DFT results

1. YbIn (space group Pm-3m): DFT (r2SCAN) volume per atom 26.8 Å³/atom; vs measured: volume = 27.60 Å³/atom (diffraction)
2. SrCu2(TeO3)2Cl2 (space group P21), at 600 K: DFT (r2SCAN) frequency below which phonons contribute 50% of κL in 100 nm grains 38 cm^-1, frequency below which phonons contribute 90% of κL in 100 nm grains 129 cm^-1
3. tetragonal InGeNbO6 (space group P4_2nm, #102), at 300 K: DFT (r2SCAN) upper cut-off frequency enclosing 50% of the integrated spectral thermal conductivity κ(ω) 79 cm^-1, upper cut-off frequency enclosing 90% of the integrated spectral thermal conductivity κ(ω) 207 cm^-1
4. orthorhombic CaPtIn (space group Pnma, #62): DFT (r2SCAN) mean onsite force constant of the calcium atoms 64 N/m, mean onsite force constant of the platinum atoms 90 N/m, mean onsite force constant of the indium atoms 105 N/m